DFT results

compound & symmetry & system & theory & volume [Å3/atom] & experimental value \\
\hline
monoclinic Nd$_3$Rh$_7$Sb$_4$ & C2/m, monoclinic & - & r²SCAN & 19.8 & - \\
orthorhombic HfTa$_6$Mo$_5$ & Immm, orthorhombic & - & r²SCAN & 17.1 & - \\
trigonal SnO$_2$ & P3$_1$21, trigonal & - & HSE06 & 18.4 & SnO2 (P42/mnm): volume 11.91 Å³/atom (diffraction) \\
farringtonite-type Co$_3$(PO$_4$)$_2$ & P2$_1$/c, monoclinic & - & r²SCAN+U & 12.3 & volume 11.17 Å³/atom (diffraction) \\
monoclinic Zr$_2$TaC$_3$ & C2/m, monoclinic & - & r²SCAN & 12.3 & - \\
hexagonal Ra$_3$Sr$_3$Sb$_2$N$_2$ & P6$_3$/mmc, hexagonal & - & r²SCAN+rVV10 & 31.4 & - \\
monoclinic CaMg$_5$O$_6$ & C2/m, monoclinic & - & r²SCAN & 10.1 & - \\
rocksalt ZrSe & Fm-3m, cubic & - & r²SCAN+rVV10 & 20.3 & - \\
Zr3O2 & R-3c & - & r²SCAN & 14.4 & - \\
monoclinic Cu$_2$ZnSnSe$_2$S$_2$ & C2, monoclinic & - & r²SCAN & 21.4 & - \\
orthorhombic NiGe & - & - & r²SCAN+rVV10 & 13.2 & volume 13.40 Å³/atom (diffraction) \\
tetragonal LaRhAuGe$_2$ & P4/nmm, tetragonal & - & r²SCAN & 19.8 & - \\
hexagonal KTbO$_2$ & P6$_3$/mmc, hexagonal & - & r²SCAN+rVV10 & 16.0 & - \\
ZnIn2SnP4 & I-4 & - & r²SCAN & 24.1 & - \\
tetragonal Zr$_4$NiSb & P4/mcc, tetragonal & NM calculation & r²SCAN & 20.8 & - \\
monoclinic Lu$_2$Mo$_4$O$_{15}$ & P2$_1$/c, monoclinic & - & r²SCAN & 15.4 & - \\
hexagonal Gd$_2$NiP$_2$ & P6$_3$/mmc, hexagonal & - & r²SCAN & 19.6 & - \\
Na3TeF & Pm-3m & - & r²SCAN+rVV10 & 20.0 & - \\
tetragonal Ni$_4$(PO$_4$)$_3$ & I-42d, tetragonal & - & r²SCAN+U & 10.2 & - \\
tetragonal Zr$_2$MoSi$_2$ & P4/mbm, tetragonal & - & r²SCAN & 17.1 & - \\
orthorhombic Zn$_3$V$_2$O$_8$ & Cmce, orthorhombic & - & r²SCAN0 & 10.9 & - \\
tetragonal LaB$_2$C$_2$ & P4/mbm, tetragonal & - & PBEsol & 11.3 & volume 11.55 Å³/atom (diffraction) \\
orthorhombic Ca$_2$Ga$_6$O$_{11}$ & Pnnm, orthorhombic & - & PBE0 & 12.3 & - \\
orthorhombic Ta$_3$SiC & Cmcm, orthorhombic & - & r²SCAN & 14.2 & - \\
hexagonal Fe$_2$Ge & P-62m, hexagonal & - & r²SCAN & 12.5 & - \\
cubic ordered InSb$_{0.875}$As$_{0.125}$ & F-43m, cubic & - & r²SCAN & 34.4 & - \\
rhombohedral GeTe & - & - & rev-vdW-DF2 & 27.6 & GeTe (Fm-3m): volume 27.27 Å³/atom (diffraction) \\
tetragonal Mo$_4$N$_3$ & I4/mmm, tetragonal & - & r²SCAN & 11.0 & - \\
CsAsF4 & P21 & - & PBE0 & 22.2 & volume 21.10 Å³/atom (diffraction) \\
Li6Au2Zn & R-3m & - & r²SCAN & 14.9 & - \\
orthorhombic Cs$_5$Bi$_2$ & Ibam, orthorhombic & - & r²SCAN & 56.5 & - \\
PtIn6Ge2O9 & Fm-3m & - & r²SCAN+rVV10 & 14.2 & volume 14.14 Å³/atom (293 K, diffraction) \\